* CrB-type HfAl in Cmcm, P = 5 GPa: r²SCAN lattice constant a 3.193 angstrom, b-axis length 10.70 angstrom, lattice parameter c 4.222 angstrom, mass density 9.465 g/cm³, average distance from each atom to its closest neighbor 2.707 angstrom, minimum distance from Hf to its nearest neighbors 2.828 angstrom [experiment: HfAl (Bf type, Cmcm) at ambient pressure: density 8.97 g/cm³ (powder, directly measured density); HfAl (Cmcm): a = 3.253, b = 10.831, c = 4.282 Å (quoted from Edshammar, on the paper's own axes)]
* MnCoSiO4 in Pnma: PBE+U lattice constant a 10.37 angstrom, b-axis length 6.201 angstrom, lattice parameter c 4.942 angstrom